First-principles data

Formula; Space group; Case; Method; Remark; Result; observed
Ti2Cr2C3N; R-3m, #166; Ti_Cr^0, 32-site supercell; r2SCAN-L; -; density of states within about 0.4 eV of the Fermi level 0.510 states/eV per atom; -
palmierite-type Sr3V2O8; -; -; EV93; -; "computed widest gap near the Fermi level 3.858 eV; computed gap between filled and empty levels 3.858 eV"; band gap = 3.75 eV (powder, UV-vis diffuse reflectance)
SrV2O6; C2/m; (010) surface, 5.4 Å film; MS0; doubtful: it includes the strain energy of another functional's geometry; surface energy 0.59 J/m²; -
MoAs2(010) surface; C2/m, #12; 9.8 Å slab; rev-vdW-DF2; -; density of states within about 0.2 eV of the Fermi level 0.558 states/eV per atom; -
Zr2Ti2As4TeSe3; C2, #5; -; r2SCAN meta-GGA; -; "mean distance from Te to its 4 nearest neighbours 2.833 Å; mean distance from Se to its 4 nearest neighbours 2.760 Å"; -
ThPb3; -; (111)-oriented film, ~11 Å thick, outermost Pb replaced by Bi; optB86b-vdW; -; computed band gap 0.00 eV; -
Zr2B; C2/m, #12; -; DFT (PBEsol); -; volume 16.4 Å³ per atom; -
AgAl8(100) surface; I4/mmm, #139; 12.8 Å slab; TM; -; work function 4.20 eV; -
Ti; P6/mmm; -; HSE06 hybrid DFT; -; computed band gap 0.00 eV; Ti (hexagonal): band gap = 0 eV (a metal, no gap)
Hf3B2Bi; P63/mmc, #194; Vac_Hf^0 (6-fold site), 36-site supercell; v2-sregTM; -; density of states within about 0.4 eV of the Fermi level 0.471 states/eV per atom; -
CaScInO4; Cmc21, #36; -; r2SCAN+rVV10; doubtful: it includes the strain energy of another functional's geometry; energy of formation -3.02 eV per atom; -
As3PTe6; Cm, #8; -; r2SCAN+D3(BJ); -; volume 27.9 Å³ per atom; -